compound  space group  system  lab value  method  remark  result
BeGa$_{2}$SiN$_{4}$  I$\bar{4}$2m  -  -  LDA  doubtful: it includes the strain energy of another functional's geometry  formation energy from the elements -1.06 eV/atom
Al4TeSeS2  P1  -  -  r²SCAN+D3(BJ)  -  computed band-gap energy 1.57 eV
ordered Zr$_{0.5}$Ti$_{0.5}$FeIrGa  P$\bar{4}$m2  -  -  LDA  -  mean density of states in a window of roughly ±0.2 eV centred on E$_{F}$ 0.214 states/eV per atom
Zr2Pd2Sn  P4/mbm  -  -  MS-PBEl  doubtful: it includes the strain energy of another functional's geometry  formation energy from the elements -0.80 eV/atom
NbV$_{5}$  Cmmm  (001) biaxial strain, ε = -1.5%  -  PBEsol  -  volume 13.6 Å^3/atom
LaInTeSe  Pm  -  -  PBEsol  -  volume 27.9 Å^3/atom
C$_{2}$H$_{4}$P$_{4}$  Cc  -  -  rVV10  -  m$_{h}$* (harmonic average over directions) 0.904 m0
Cu$_{3}$ZnAl$_{2}$  Imma  -  -  r2SCAN  doubtful: it includes the strain energy of another functional's geometry  energy relative to the Immm phase -0.44 meV/atom
NbS$_{2}$  Pa$\bar{3}$  -  NbS2 (3-layer polytype, R3m): bulk modulus 57 GPa (powder X-ray diffraction in a diamond anvil cell to 14 GPa)  r²SCAN+D3(BJ)  -  incompressibility 130 GPa
MoCl$_{3}$  Pm$\bar{3}$m  at p = 0.5 GPa  MoCl3 (C2/c) at ambient pressure: volume 22.32 Å³/atom (diffraction)  PBEsol  -  volume 26.1 Å^3/atom
Ir$_{2}$AgCu$_{3}$Al$_{2}$  R3m  (0001) biaxial strain, ε = +2%  -  TPSS  -  mean density of states in a window of roughly ±0.2 eV centred on E$_{F}$ 0.430 states/eV per atom
Co$_{2}$Al$_{2}$Cu$_{3}$  I4mm  -  -  r2SCAN  -  volume 11.8 Å^3/atom
LiAgB$_{2}$S$_{4}$  I$\bar{4}$  -  -  PBEsol  -  m$_{h}$* (harmonic average over directions) 0.985 m0
Ba$_{2}$AuO$_{2}$F  R$\bar{3}$m  -  -  r2SCAN  doubtful  m$_{h}$* (harmonic average over directions) 4.090 m0
Ta$_{4}$W$_{5}$  C2/m  -  -  SOGGA11  -  mean density of states in a window of roughly ±0.2 eV centred on E$_{F}$ 0.577 states/eV per atom
AgNaIn$_{2}$S$_{4}$  I$\bar{4}$2m  -  -  evGW@r²SCAN  -  computed band-gap energy 2.42 eV
Sc$_{2}$Sn$_{2}$O$_{7}$  C2/m  -  -  PBEsol  -  formation energy from the elements -2.47 eV/atom
C9H10P2  P21  -  -  r²SCAN+D3(BJ)  -  volume 10.9 Å^3/atom
ordered BaI$_{1.5}$Br$_{0.5}$  P$\bar{3}$m1  -  -  LDA  doubtful  average electron effective mass 0.43 m0
Ca2SnSe4  Cmmm  -  -  r2SCAN  -  formation energy from the elements -1.47 eV/atom
NaCrO2  C2/m  -  -  SCAN+rVV10  -  net magnetic moment μ 0.00 Bohr magnetons per atom
TiSiSe  P4/nmm  -  -  PET-OMAD-S (machine-learned potential)  -  formation energy from the elements -0.97 eV/atom
SrCaNI  R$\bar{3}$m  -  -  r2SCAN  -  second-order elastic constant C$_{33}$ 91.97 GPa; second-order elastic constant C$_{44}$ 27.27 GPa; ν (Hill average) 0.244; polycrystalline longitudinal sound velocity 4.524 km/s; speed of sound (shear waves, polycrystal) 2.631 km/s; Debye temperature (elastic) 297.4 K
MnCoB2  Pmc21  at 2 GPa  -  HSE06  doubtful: the cell isn't fully relaxed  volume 8.6 Å^3/atom
BeTe  F$\bar{4}$3m  -1.2% strain applied along the [110] axis  -  PET-MAD-S 1.6 (machine-learned potential)  -  strain energy 0.971 meV/atom; applied uniaxial stress (σ > 0 for tension) -1.185 GPa
NbCo$_{4}$Pt  F$\bar{4}$3m  (001) biaxial strain, ε = +3%  -  GAM  -  net magnetic moment μ 1.08 Bohr magnetons per atom
ordered CoPTe$_{0.625}$Se$_{0.375}$  P1  (001) biaxial strain, ε = -2%  -  HSE06  -  computed band-gap energy 1.11 eV
ordered NaLiMg$_{0.5}$Zn$_{0.5}$Te$_{2}$  Cm  +1.2% strain applied along the [010] axis  -  PBEsol  -  m$_{h}$* (harmonic average over directions) 0.506 m0; strain energy 0.490 meV/atom; applied uniaxial stress (σ > 0 for tension) 0.491 GPa
TaTi5C4  P3m1  -  -  AM05  -  net magnetic moment μ 0.04 Bohr magnetons per atom
BaTiSe3  Pm-3m  -  -  MACE-MPA-0 (machine-learned potential)  -  formation energy from the elements -1.42 eV/atom
Ti2TaNbCo4Al4  Cm  +3% biaxial strain in the (001) plane  -  PET-OMat-S (machine-learned potential)  -  volume 14.6 Å^3/atom
C$_{30}$H$_{15}$IN$_{9}$  P1  at p = 2 GPa  -  rVV10  -  largest local magnetic moment (spin contribution) 0.012 Bohr magnetons